Ta3NbSi4C8 [I-4m2] | DFT-PBEsol | electronic DOS in a window of about ±0.4 eV centered on the Fermi energy 0.512 states/eV per atom
S3Sb2 [R-3m, No. 166], isolated sheet, 2L | PBE+D3 | electron effective mass 0.16 m0
Ga2PSb [R3m, No. 160], (11-20) surface, d_slab = 6.2 Å | r²SCAN+D3(BJ)-ATM | surface energy 0.73 J/m²
TiWAl6 [C2/m], Ga substituting for Al (next to 8 Al, 2 Ti and 2 W), 1 in 18 | LAK | electronic DOS in a window of about ±0.4 eV centered on the Fermi energy 0.220 states/eV per atom
TaWCN [Cm] | PET-MAD-S 1.6 (machine-learned potential) | E_f -0.64 eV atom⁻¹
HfTe2 [P-3m1, No. 164] | PBE+D3(BJ) | mean atomic volume 28.5 Å^3/atom
Br2ClLa [Pm, No. 6] | HSE06@PBE | computed bandgap 5.73 eV
MnP-type NiSi [Pnma, No. 62] | DFT-PBEsol | electronic DOS in a window of about ±0.4 eV centered on the Fermi energy 0.286 states/eV per atom
Hf4S2Se3Te3 [P3m1, No. 156], neutral vacant Te site (VTe) (site 2 of 3), 36-atom cell, chemical potentials of the pure elements | optB88-vdW (remark: doubtful: it includes the strain energy of another functional's geometry) | defect formation enthalpy ΔH_f 2.59 eV
Bi2S3Sb2Te3, isolated sheet | HSE06@PBE (remark: doubtful) | CBM depth below vacuum 4.48 eV
CN3Nb2V2 [Imm2, No. 44], (1 0 0) surface, d_slab = 7.2 Å | DFT-r2SCAN | surface energy 3.01 J/m²
tetragonal SiS2 [I-42d] | GW (G0W0 from PBE) | computed bandgap 4.64 eV
Ag2CuSn [Pmn2_1, No. 31], (1 0 0) surface, d_slab = 7.1 Å | DFT-PBEsol | electron work function 4.58 eV
AlGa2Li3S3Se3 [Cm, No. 8], (0 1 0) surface, d_slab = 11.0 Å | DFT-PBEsol | surface energy 0.26 J/m²
Cl2CsK [P2_1/m, No. 11], neutral vacant Cl site (VCl) (7-fold site), 32-atom cell, chemical potentials of the pure elements | PBE+D3(BJ) (remark: doubtful: it includes the strain energy of another functional's geometry) | defect formation enthalpy ΔH_f 4.70 eV
AuCuSn8 [C222, No. 21], (0 1 0) surface, d_slab = 11.8 Å | DFT-PBE (remark: doubtful) | electronic DOS in a window of about ±0.2 eV centered on the Fermi energy 0.521 states/eV per atom
Ge2Si4W3 [C2/m, No. 12], (0 1 0) surface, d_slab = 6.9 Å | PW91 | electron work function 4.27 eV
HgMg5SSe2Te3 [Cm, No. 8] | DFT-PBEsol | electron effective mass 0.15 m0
Al5AuCu4 [Cm, No. 8], (0 1 0) surface, d_slab = 8.2 Å | DFT-r2SCAN | surface energy 1.32 J/m²
ferroelectric LiO3Ta [R3c, No. 161], (11-20) surface, d_slab = 10.4 Å | HSE06@PBE | CBM depth below vacuum 2.58 eV
PbSi5Sn2 [Pm, No. 6] | SevenNet-l3i5 (machine-learned potential) | B_0 53 GPa
C49 Si2Ti [Cmcm, No. 63], (0 0 1) surface, d_slab = 5.3 Å | PW91 (remark: doubtful: it includes the strain energy of another functional's geometry) | surface energy 1.61 J/m²
CdO4Zn3 [P3m1, No. 156], neutral vacant O site (VO) (site 2 of 4), 32-atom cell, chemical potentials of the pure elements | PBE+D3(BJ) (remark: doubtful: it includes the strain energy of another functional's geometry) | defect formation enthalpy ΔH_f 4.02 eV
AlInO3 [P6_3/mmc, No. 194], (10-10) surface, d_slab = 5.6 Å | DFT-PBEsol | surface energy 0.96 J/m²
SSe3TaW [P3m1, No. 156], neutral vacant Ta site (VTa), 24-atom cell, chemical potentials of the pure elements | rev-vdW-DF2 | defect formation enthalpy ΔH_f 4.29 eV
AlN4Sc3 [P4/mmm, No. 123], neutral vacant N site (VN) (next to 6 Sc), 32-atom cell, chemical potentials of the pure elements | DFT-r2SCAN (remark: doubtful: it includes the strain energy of another functional's geometry) | defect formation enthalpy ΔH_f 4.56 eV
ilmenite-type MgSnO3 [R-3], (0001) surface, 14.1 Å film | DFT-PBEsol | average nearest-neighbor distance 2.011 Å | film thickness t from the outermost nuclear positions 12.28 Å | shortest nearest-neighbor distance 1.900 Å
C3Hf2Ta [P-3m1, No. 164], (10-10) surface, d_slab = 11.1 Å | DFT-r2SCAN | electron work function 3.81 eV
PtSn4 [Ccce, No. 68], Pd-on-Pt substitution (PdPt), 25% Pd doping | DFT (LDA) | electronic DOS in a window of about ±0.4 eV centered on the Fermi energy 0.398 states/eV per atom
NTa [P-62m, No. 189] | DFT-PBEsol | mean atomic volume 11.2 Å^3/atom; vs experimental value: volume = 11.34 Å³/atom (diffraction)
tsumoite (BiTe) | PBE+D3 | computed E_LUMO − E_HOMO 0.067 eV
yuanjiangite (AuSn) | DFT-PBE | E_f -0.19 eV atom⁻¹; vs experimental value: formation enthalpy = -30.5 kJ/mol (at 273 K, by metal solution calorimetry)